compound; symmetry; case; theory; remark; result; expt.
tantalum carbide (TaC); P6_3mc, #186; (10-10) surface plane, 8.8-Å-thick slab; GGA-PBEsol; -; work function 4.57 eV; TaC (Fm-3m): work function 3.93 eV (298 K)
Y2TeO6; R-3; (10-11) surface, 9.8 Å film; HSE06@PBE; -; ionization energy 7.33 eV; -
copper aluminum ditelluride (CuAlTe2); R-3m, #166; -; PET-MAD-S 1.6 (machine-learned potential); -; formation energy -0.20 eV/atom; -
A-type Y2O3; P-3m1; (11-20) surface, 7.3 Å film; GGA-PBE; -; surface energy 1.34 J/m2; Y2O3 (cubic, Ia-3): mean surface energy 1.66 J/m² (surface enthalpy)
molybdenum phosphide (MoP); P-6m2, #187; (11-20) surface plane, 6.4-Å-thick slab; GGA-PBEsol; -; density of states within about 0.2 eV of the Fermi level 0.747 states/eV per atom; -
NiRuSi4; P4/mmm, #123; -; PET-OMat-S (machine-learned potential); -; volume 14.3 Å³/atom; -
Fe2CoNi; P4/mmm; (110) surface, 4.1 Å film; revPBE; -; "density of states within about 0.2 eV of the Fermi level 0.690 states/eV per atom; spin polarisation near the Fermi level -58.64 %; largest spin moment on one atom 3.011 μB"; -
ordered Sn0.5Ge0.5; P2_1/m, #11; (010) surface plane, 6.6 Å thick hydrogen-passivated film; r²SCAN; -; computed band gap 1.07 eV; -
Ga6As5Sb; P1, #1; neutral antimony-on-arsenic antisite (Sb_As) (site 3 of 5), supercell of 24 atoms; HSEsol; -; "computed widest gap near the Fermi level 0.840 eV; computed gap between filled and empty levels 0.840 eV"; -
zinc-blende boron arsenide; -; (110) surface plane, 13.5-Å-thick slab; GGA-PBE; -; electron affinity 4.54 eV; -
ZnSiN2; R3m; (11-20) surface, 4.6 Å film; HSE06@PBE; -; computed smallest direct gap 2.623 eV; -
Ga2AlPAs2; I-4m2, #119; (100) surface plane, 7.9-Å-thick slab; r²SCAN; -; ionization energy 5.48 eV; -
ordered In0.5Ga0.5As0.25Sb0.75; R3m, #160; neutral arsenic-on-indium antisite (As_In) (site 2 of 2), supercell of 32 atoms; GGA-PBE; -; density of states within about 0.4 eV of the Fermi level 0.138 states/eV per atom; -
TaWGe2Si2; C2/m, #12; (100) surface plane, 4.1-Å-thick slab; GGA-PBE; -; density of states within about 0.2 eV of the Fermi level 0.875 states/eV per atom; -
SnSiTe; P4/nmm, #129; -; rVV10; -; density of states within about 0.2 eV of the Fermi level 0.477 states/eV per atom; -
MgZn2S3; Cm, #8; (010) surface plane, 5.7-Å-thick slab; HSE06@PBE; -; computed band gap 3.81 eV; -
Ga2Al3; C2/m; Zn substituting for Ga, 1 in 16; r²SCAN; doubtful: it includes the strain energy of another functional's geometry; substitution energy -0.03 eV; -
beta-Si3N4; P63/m; neutral N vacancy (site 2 of 2), 28-atom cell; GGA-PBE; doubtful; "net spin moment of the cell 0.499 μB; largest spin moment on one atom 0.074 μB"; -
TiTaNbC3; Imm2, #44; -; vdW-DF-cx; -; density of states within about 0.4 eV of the Fermi level 0.313 states/eV per atom; -
BN; P-6m2; sheet, 5 layers; rev-vdW-DF2; -; cleavage energy 0.39 J/m2; -
rock-salt NaCl; Fm-3m; (110) surface, 18.1 Å film; GGA-PBE; -; surface energy 0.32 J/m2; NaCl (Fm-3m): surface energy 0.3 J/m² (in air, splitting)
Ge3Si2C; Cm; (010) surface, 7.2 Å film; r²SCAN; doubtful: it includes the strain energy of another functional's geometry; surface energy 1.10 J/m2; -
TlBi; F-43m; (110) surface, 9.9 Å film; GGA-PBE; -; work function 4.20 eV; -
Ga2GeSiO7; Cm, #8; -; GGA-PBEsol; doubtful; hole mass (harmonic mean over directions) 2.128 m_e; -
HgCdSe2; P3m1; (11-20) surface, 4.4 Å film; RPBE; -; electron affinity 3.85 eV; -
La3ScGe4Si4; C222, #21; -; PET-OMAD-S (machine-learned potential); -; volume 21.1 Å³/atom; -
In4Ga2P3Sb3; Pmm2, #25; -; MACE-MPA-0 (machine-learned potential); -; formation energy -0.17 eV/atom; -
ScNbC2; R-3m, #166; neutral oxygen interstitial defect (O_i), supercell of 28 atoms; WC; -; density of states within about 0.4 eV of the Fermi level 0.205 states/eV per atom; -
ordered Na0.5Li0.5GeSiN3; Cm, #8; -; PET-OMAD-S (machine-learned potential); -; "shear modulus (Hill average) 91.88 GPa; Young's modulus (Hill average) 228.8 GPa; highest zone-centre vibration of the computed cell 1002 cm⁻¹; energy of mixing from NaGeSiN3 and LiGeSiN3 in the Cm structure 30.86 meV/atom; Poisson's ratio (Hill average) 0.245; longitudinal speed of sound in a polycrystal 8.305 km/s"; -
LiMgVO4; Cmcm, #63; -; PW91; -; computed band gap 3.32 eV; band gap 3.43 eV (powder, UV-Vis diffuse reflectance)
ordered GaTe0.5S0.5; R3m, #160; 2D slab, 2 monolayers; HSE06@PBE; -; computed smallest direct gap 1.086 eV; -
ordered Hf0.8Zr0.2Se2; P-3m1, #164; -; vdW-DF; -; formation energy -1.43 eV/atom; -